DFT results

When Re3B (space group Cmcm) is calculated with HSE06, the formation enthalpy is -0.26 eV per atom.

We ran B3LYP on Cs (space group Im-3m) (remark: from a calculation that gave no moduli) and found that its single-crystal elastic constant C11 is 1.4 GPa, its single-crystal elastic constant C12 is 2.0 GPa, its single-crystal elastic constant C13 is 2.0 GPa, its single-crystal elastic constant C33 is 1.4 GPa, its single-crystal elastic constant C44 is 1.3 GPa and its single-crystal elastic constant C66 is 1.3 GPa. Experiment gives Cs (Im-3m) a C11 of 2.47 GPa (bcc, single crystal, 78 K), a C12 of 2.1 GPa (bcc, 298 K) and a C44 of 1.48 GPa (bcc, single crystal, 78 K).

We ran AM05 on NbFeSb (space group F-43m) and found that its magnetic moment per atom is 0.00 μB/atom.

When CsCl-type TlI (space group Pm-3m) is calculated with r2SCAN+rVV10, the zone-center transverse-optic mode frequency ωTO is 35.1 1/cm. Experiment gives it a zone-centre TO phonon of 52 cm⁻¹ (CsCl type).

When barite-type PbSO4 is calculated with PET-OMATPES (a learned potential that was trained on r2SCAN), at its own relaxed structure and not DFT's, the atomic volume is 13.2 Å3/atom.

When Cs2CdGe3Se8 (space group P2_12_12_1) (on the r2SCAN+rVV10 structure) is calculated with mBJ, the computed minimum direct band gap is 2.28 eV. In the lab, it shows a band gap of 2.49 eV (orthorhombic).

When Rh2Si (space group Pnma) is calculated with LDA, the a-axis length is 5.322 Å, the unit-cell parameter b is 3.897 Å and the c-axis lattice parameter is 7.349 Å. When it is measured, a = 5.41, b = 3.93, c = 7.38 Å (X-ray diffraction, on the paper's own axes).

When CsGeB3O7 (space group Pna2_1) is calculated with RPBE, the a-axis length is 9.841 Å, the unit-cell parameter b is 10.764 Å and the c-axis lattice parameter is 7.159 Å. In the lab, it shows a = 9.542, b = 9.823, c = 7.009 Å (293 K, diffraction, on the paper's own axes).